According to SevenNet-l3i5 (machine-learned potential), HfV2W3 (Cmmm, no. 65) has an E_f of 0.0 eV/atom. At the DFT (r2SCAN) level, Ni2AlFe (P4/mmm) shows a density of electronic states g(E) within roughly 0.2 eV on either side of the Fermi level of 0.624 states/eV per atom, a mean Fermi velocity ⟨v_F⟩ of 3.749 10⁵ m/s, a spin polarization ratio near the Fermi energy of -48.97 % and a largest atomic spin magnetic moment of 3.089 μB. At the DFT (PBE) level, a two-dimensional crystal of La2O2Sb2Se3S (remark: doubtful) shows an electron affinity of 4.7 eV. At the DFT (LDA) level, AsGa2AlP4 (P-4m2, no. 115) shows a volume of 21 Å3/atom. At the WC level, PdSiAs (F-43m, no. 216) shows a density of electronic states g(E) within roughly 0.2 eV on either side of the Fermi level of 0.532 states/eV per atom and a mean Fermi velocity ⟨v_F⟩ of 6.856 10⁵ m/s. At the MACE-MPA-0 (machine-learned potential) level, SrIn2P2 (P63/mmc) (-3% uniaxial strain along [0001]) shows an E(ε) − E(0) of 5.980 meV/atom and an axial stress under uniaxial loading (tensile positive) of -2.335 GPa. At the MACE-MPA-0 (machine-learned potential) level, LaBi3O8 (Cm, no. 8) (+4.5% biaxial strain parallel to (100), zero out-of-plane strain) shows an E(ε) − E(0) of 32.55 meV/atom and a half-trace of the in-plane stress tensor (compression negative) of 6.120 GPa. According to DFT (r2SCAN), CaY (Pm-3m, no. 221) (remark: without LO-TO splitting) has a highest Γ-point phonon frequency of 177 cm^-1. According to PET-OMat-S (machine-learned potential), Ir4GeSi3 (Pm) has a volume of 15 Å3/atom. At the DFT (PBE) level, a two-dimensional crystal of Sb3GaSe4Te2 (biaxially strained in plane by +1.5%) shows a mean NN distance of 2.706 Å, a separation of the outermost nuclei along the surface normal of 7.829 Å, a shortest bond length from Ga to its first coordination sphere of 2.442 Å and a longest Ga bond length in the first coordination shell of 3.772 Å. At the DFT (PBE) level, IrMn (P4/mmm, no. 123) (remark: doubtful: the run may have ended in a false, metastable or unconverged electronic or spin state) shows a volume of 13 Å3/atom. Measurements on it find a volume of 13.53 Å³/atom (diffraction). According to DFT (PBE), TiYO3 (P3m1, no. 156) (at 10 GPa) has a magnetic moment of 0.2 Bohr magnetons per atom. When TiYO3 (Pnma) is measured, the net moment is 0.168 μB/atom (in a field of 7 T along the easy axis, at 5 K, by SQUID magnetometry, on a single crystal).